Calculations on C15 LaMg2 with optPBE-vdW yield a density of states within about 0.2 eV of the Fermi level of 0.965 states/eV per atom.

Calculations on CdSnGeZnS4 (space group Pm) with DFT-PBEsol (remark: without LO-TO splitting) yield a highest zone-center phonon of 319 cm-1.

With BLYP, we obtain for SnHfO3 (space group R3m) a calculated smallest direct gap of 2.856 eV.

Calculations on ScZrTaO6 (space group P42nm) (under biaxial strain of -2.4% in the (001) plane) with DFT-r2SCAN yield a lowest optical phonon at the zone centre (negative if imaginary) of 60.85 cm⁻¹.

Calculations on ScMoN3 (space group Ama2) (+4.5% biaxial strain in the (100) plane, other dimensions held) with DFT-PBEsol (remark: without LO-TO splitting) yield a highest zone-center phonon of 871 cm-1.

With DFT-PBEsol, we obtain for PtNi2Si4 (space group R-3m) (at a pressure of 6 GPa) a density of states within about 0.2 eV of the Fermi level of 0.262 states/eV per atom.

Calculations on 1T-tin(IV) sulfide (under uniaxial strain of +1.6% in the [11-20] direction) with rev-vdW-DF2 yield a calculated smallest direct gap of 1.393 eV. When unstrained SnS2 (P-3m1) is measured, the smallest direct gap is 2.88 eV (optical measurement).

With DFT-PBEsol, we obtain for BaCaZn2Ge2 (space group P-3m1) a lowest optical phonon at the zone centre (negative if imaginary) of 56.32 cm⁻¹.

Calculations on Cd2Hg3Te5 (space group R3m) with SevenNet-l3i5 (machine-learned potential) yield an elastic constant C44 of 10.40 GPa, a Poisson's ratio (Hill average) of 0.343, a longitudinal speed of sound in a polycrystal of 2.749 km/s, a transverse speed of sound in a polycrystal of 1.344 km/s and an elastic Debye temperature of 135.2 K.

With DFT-r2SCAN, we obtain for Zr2NbIr2 (space group Immm) (remark: without LO-TO splitting) a highest zone-center phonon of 233 cm-1.

With DFT-HSE06, we obtain for CsScS2 (space group R-3m) a calculated band gap of 2.63 eV.

With AFQMC, we obtain for tetradymite Bi2Te2S a cohesive energy of 2.944 eV/atom.

With r2SCAN+rVV10, we obtain for ordered In0.625Al0.375As (space group R3m) (remark: doubtful: it includes the strain energy of another functional's geometry) a formation energy of -0.43 eV/atom.

Calculations on Ag3VSSe3 (space group R3m) with DFT (LDA) yield a formation energy of -0.25 eV/atom.

With mBJ, we obtain for HfSn2GeO8 (space group Cmm2) an electron effective mass of 0.35 m_e.

With DFT-HSE06, we obtain for C40 VSi2 (space group P6222) (+2.25% shear strain between [11-20] and [1-100]) a calculated band gap of 0.00 eV. Experiment gives unstrained VSi2 (P6222) a band gap of 0 eV (a metal, no gap).